Calculated properties

Formula; Space group; System; Method; Remark; Calculated band gap [eV]; experiment
sodium monouranate; Pbam; -; DD-RSH-CAM; -; 6.02; -
Fe10PbSn; C2/m; -; DFT (PBEsol); -; 0.00; -
tetrapotassium cadmium hexachloride; R-3c; -; GW (G0W0 from r2SCAN); -; 6.86; -
ZnSe; P63/mmc; -; hybrid DFT (HSE06); doubtful; 0.66; ZnSe (F-43m): band gap 2.7 eV (bulk)
H10N2Pb5Te2; C2/c; at 6 GPa; TPSSh; -; 1.43; -
In4Bi; P-3m1; +3.6% shear strain between [0001] and [11-20]; OFR2; -; 0.00; -
Pd5AuSn3; P63/mcm; at 7.5 GPa; HSE12; -; 0.00; -
Ba3Hf2S7; I4/mmm; -; r2SCANh; -; 1.56; -
AlC2Nb2Ti; P63/mmc; -; r2SCAN+SOC; -; 0.00; -
Pt2Si3; P63/mmc; +1% uniaxial strain along [11-20]; AM05; -; 0.00; -
CdO8Zn7; P3m1; -1% biaxial strain in the (11-20) plane; hybrid DFT (HSE06); -; 1.72; -
AsSY3; P21/m; -; DFT (LDA); -; 0.00; -
Cr2SbTe6; P-31m; -; DFT (LDA); -; 0.00; -
AlCo3Pt; Imm2; on the lattice of PtCu3Al; DFT (PBEsol); -; 0.00; -
Cu2Se2TeZr; Imm2; -; HSEsol; -; 1.11; -
Cu3Au-type Pt3Ti; -; +1% uniaxial strain along [001], other dimensions held; hybrid DFT (HSE06); -; 0.00; -
In3N7Sc4; I4/mmm; I4/mmm order with 38% unlike pairs; hybrid DFT (HSE06); -; 1.52; -
Ag7Ge; Fm-3m; -0.5% biaxial strain in the (001) plane; DFT (PBEsol); -; 0.00; -
BaO8Ta3; C2/m; -; DFT (r2SCAN); -; 0.00; -
ScOI; C2/m; -; HSE06+D3(BJ); -; 3.10; -
barium metaniobate; Pmma; +0.8% biaxial strain in the (010) plane; DFT (PBEsol); -; 1.90; unstrained BaNb2O6 (C2221): band gap 3.77 eV (powder, diffuse reflectance)
strontium indium oxide; C2/m; -; evGW0@r2SCAN; -; 2.50; SrIn2O4 (tunnel structure, Pnma): band gap 3.6 eV
ilmenite-type ZnGeO3; R-3; +0.75% shear strain between [0001] and [1-100]; AK13; -; 3.52; -
lead metatantalate; P-31m; -; hybrid DFT (HSE06); -; 3.93; -
As4Ga5P; Imm2; -; LAK; -; 1.67; As4Ga5P (alloy, F-43m): band gap 1.62 eV (300 K)
diyttrium trisulfide; Fddd; -; HSE12; -; 3.04; Y2S3 (monoclinic, P21/m): band gap 2.58 eV
Fe2Se4Sr; I4/m; +2.4% biaxial strain in the (001) plane, other dimensions held; DFT (PBEsol); -; 0.00; -
Cu2GeS3; Imm2; +0.5% biaxial strain in the (001) plane; hybrid DFT (HSE06); doubtful; 0.67; unstrained Cu2GeS3 (Cc): band gap 1.59 eV (exciton photoluminescence)
HgSTe3Zn3; R3m; -0.75% biaxial strain in the (0001) plane; DFT (PBEsol); -; 0.00; -
AlAs6Ga6Sb; R3m; +3% biaxial strain in the (11-20) plane; BEEF-vdW; -; 0.00; -
HfSe6Ti2; C2/m; -; DFT (PBEsol); -; 0.00; -
O4VW; I41md; +3% uniaxial strain along [100]; PBEsol+DMFT; -; 0.00; -